Within DFT-r2SCAN, orthorhombic NaBF4 in Pmn2_1, No. 31 is found to have a theoretical min. direct gap of 9.20 eV.
Within DFT-r2SCAN, cubic Ta2CrRh in Fm-3m, No. 225 is found to have a theoretical band gap of 0.0 eV.
CsTeSe3 in P21/c was studied in DFT-HSE06, where its theoretical band gap equals 1.3 eV.
chalcopyrite-type LiPN2 was studied in r2SCAN+rVV10, where its theoretical density equals 2.97 g/cm³ and its cohesive energy (E_coh) equals 4.70 eV atom⁻¹.
tetragonal MgCu2Au5 in P4/mmm, No. 123 was studied in DFT-r2SCAN, where its theoretical density equals 14.83 g/cm³, its signed distance to the hull of all other phases (positive above) equals 5 meV per atom, its cohesive energy (E_coh) equals 3.55 eV atom⁻¹ and its density of states at the Fermi level equals 0.30 per eV per atom.
Within DFT-r2SCAN, monoclinic Ag5(HF2)2F8 in C2/m, No. 12 is found to have a theoretical density of 5.23 g/cm³, a signed distance to the hull of all other phases (positive above) of 15 meV per atom and a cohesive energy (E_coh) of 2.94 eV atom⁻¹.
Within DFT-PBE, monoclinic BeBO2F in Cc, No. 9 is found to have a theoretical band gap of 7.4 eV.
Within r2SCAN+rVV10, rhombohedral Tl3WO3F3 in R-3, No. 148 is found to have a theoretical min. direct gap of 3.20 eV.
Within DFT-HSE06, orthorhombic Cr3IrO8 in Cmmm, No. 65 is found to have a Heyd–Scuseria–Ernzerhof (HSE06) energy gap Eg of 0.00 eV.
Within DFT-HSE06, K4ZrO4 in P-43m is found to have a theoretical min. direct gap of 4.35 eV, a theoretical density of 2.86 g/cm³ and a signed distance to the hull of all other phases (positive above) of 312 meV per atom.
orthorhombic K2NiAs2 in Cmcm, No. 63 was studied in DFT-r2SCAN, where its theoretical band gap equals 0.9 eV.
When LiYO2 (P21/c) is measured, the volume is 12.87 Å³/atom (diffraction). Within DFT-r2SCAN, tetragonal LiYO2 is found to have an atomic volume of 13 Å^3/atom.
In the lab, RbLaF4 (Pnma) shows a volume of 16.84 Å³/atom (295 K, diffraction). tetragonal RbLaF4 in I4_1/amd, No. 141 was studied in DFT-r2SCAN, where its atomic volume equals 18 Å^3/atom.
Within DFT (LDA), orthorhombic Ru4Pt4Sb in Cmmm, No. 65 (compare: mixture) is found to have a V_LDA of 15.37 Å^3/atom and an E_f (LDA) of -0.072 eV atom⁻¹.
Within r2SCANh, rhombohedral Mg2HfTiO6 in R3, No. 146 is found to have a theoretical band gap of 4.7 eV.
Y2NiIr in Pmc21 (no spin) was studied in DFT-r2SCAN, where its K0 equals 98 GPa.
trigonal UAl2C2 in P-3m1, No. 164 was studied in DFT-r2SCAN, where its magnetization M equals 0.0 μB/atom.
rhombohedral Li3InF6 in R3, No. 146 was studied in DFT-PBE, where its atomic volume equals 11 Å^3/atom.
Within r2SCAN linear response, Monte Carlo, cubic perovskite TlNiF3 is found to have a linear-response Néel temperature TN of 246 K.
Within DFT-r2SCAN, half-Heusler TaIrSn is found to have a ΔHf of -0.6 eV atom⁻¹.
Within DFT-r2SCAN, KPtTaTe3 in P21/m is found to have an atomic volume of 28 Å^3/atom.
Within r2SCANh, Li2ZnAl2S5 in P21 is found to have a theoretical min. direct gap of 4.72 eV and a theoretical density of 2.47 g/cm³.
Within r2SCAN+U, monoclinic KCo2F6 in Cm, No. 8 is found to have a ΔHf of -2.4 eV atom⁻¹.
orthorhombic Ce3Al2Si4 in Amm2, No. 38 was studied in DFT-PBE, where its atomic volume equals 21 Å^3/atom.
Within r2SCAN+rVV10, tetragonal NbCoPt2 in I4/mmm, No. 139 is found to have a frequency of the softest optical mode at the Brillouin-zone center of 119 cm^-1 and a highest zone-centre vibrational wavenumber excluding the longitudinal-optical (LO) shift of 219 cm^-1.
rhombohedral Nb6Zn7 in R-3m, No. 166 (spin-restricted) was studied in DFT-r2SCAN, where its theoretical density equals 8.40 g/cm³, its cohesive energy (E_coh) equals 3.97 eV atom⁻¹ and its density of states at the Fermi level equals 0.35 per eV per atom.
In experiments on VBr2 (CdI2 type, P-3m1), the formation enthalpy is -83 kcal/mol, or -1.2 eV/atom (298 K). trigonal VBr2 in P312, No. 149 was studied in r2SCAN+U, where its ΔHf equals -1.1 eV atom⁻¹.
When KBF4 (Pnma) is measured, the formation enthalpy is -451.6 kcal/mol (298 K, solution calorimetry). rhombohedral KBF4 in R3m, No. 160 was studied in DFT-r2SCAN, where its ΔHf equals -3.2 eV atom⁻¹.
Within DFT-HSE06, NbI2Cl2 in Immm is found to have a theoretical band gap of 0.0 eV.
Within r2SCANh, tetragonal TlAsO4 in I4_1/a, No. 88 is found to have an atomic volume of 12 Å^3/atom.
As measured, UAsTe (UGeTe type, I4/mmm) has a density of 9.836 g/cm³ (X-ray diffraction). UAsTe in P4/nmm was studied in DFT-PBE, where its theoretical density equals 9.60 g/cm³, its signed distance to the hull of all other phases (positive above) equals 32 meV per atom, its cohesive energy (E_coh) equals 4.54 eV atom⁻¹ and its density of states at the Fermi level equals 2.07 per eV per atom.
Rb2LiScF6 in Fm-3m was studied in diffusion Monte Carlo on cohesion (with LDA's fixed nodes, against r2SCAN), where its diffusion Monte Carlo correction to the cohesive energy equals 0.02 eV atom⁻¹.